Computed values

## MgCu2SiSe3Te [Cm], (010) slab, slab thickness = 4.1 Å
r²SCAN+SOC results
VBM depth below vacuum: 5.6 eV

## Li3As [P63/mmc], (0001) surface, 15.6 Å film
PBEsol+D3(BJ) results
VBM depth below vacuum: 2.6 eV

## TiCo2NiSi2 [Pmn2_1], (100) slab, slab thickness = 3.6 Å
HISS results
VBM depth below vacuum: 3.9 eV

## Cs2Ga3 [I4/mmm], (101) slab, slab thickness = 5.8 Å
BLYP results
VBM depth below vacuum: 0.7 eV

## ordered GeS0.5Se0.5 [Pmc2_1], 2D sheet, thickness 1 layer
HSE06@PBE results
VBM depth below vacuum: 4.9 eV
measured: GeS0.5Se0.5 (alloy, Pnma): ionisation energy 5.6 eV (XPS)

## Ca2BN2Cl [Pnma], (001) slab, slab thickness = 9.0 Å
HSE06 results
VBM depth below vacuum: 3.5 eV

## In2Sb4Se4Te5, sheet
optB88-vdW results
remark: doubtful
VBM depth below vacuum: 5.2 eV

## BaAsF [C2/m], (010) slab, slab thickness = 6.7 Å
vdW-DF3-opt1 results
VBM depth below vacuum: 2.8 eV

## ZnSnSbBi, (11-20)-oriented film, thickness: approx. 9 Å, indexing: ordered cell, substitution: P for outermost Bi
HSE06 results
VBM depth below vacuum: 5.0 eV

## Ba2Si [Pnma], (001) slab, slab thickness = 19.9 Å
PBEsol results
VBM depth below vacuum: 2.0 eV

## ZrTi2Se6, neutral vacancy on the Ti sublattice in a sheet, 27 atoms/cell
vdW-DF2 results
remark: doubtful
VBM depth below vacuum: 6.0 eV

## YHOS [P2_1/m], (010) slab, slab thickness = 5.8 Å
LDA results
VBM depth below vacuum: 5.0 eV